First-principles data

formula  space group  case  theory  volume [A^3/atom]  measured
bismuth selenide (Bi<sub>2</sub>Se<sub>3</sub>)  P31c  +2% biaxial strain in the (10-10) plane  PBEsol  29  unstrained Bi2Se3 (R-3m): volume = 28.38 Å³/atom (diffraction)